DFT results

Crystal & Space group & Functional & Average volume per atom [A^3/atom] & experiment \\
\hline
orthorhombic Al$_{2}$GaN$_{4}$Y & #25 & optB88-vdW & 13 & - \\
orthorhombic Al$_{5}$As$_{4}$N & #44 & vdW-DF-C09 & 20 & - \\
orthorhombic Br$_{2}$Cl$_{3}$Cs$_{2}$IS & #42 & MACE-MPA-0+D3(BJ) (machine-learned potential) & 34 & - \\
C15 NbCr2 & Fd-3m & PET-OMAD-S (machine-learned potential) & 14 & volume 14.13 Å³/atom (diffraction) \\